Benchmark for PrRu2Si2 (I4/mmm)

### Net moment
| source | value | notes |
|---|---|---|
| PBE+SOC | 0.419 μB/atom | calculated |
| PBE | 0.433 μB/atom | calculated |
| lab | 0.54 μB/atom | by magnetisation measurements, on a single crystal |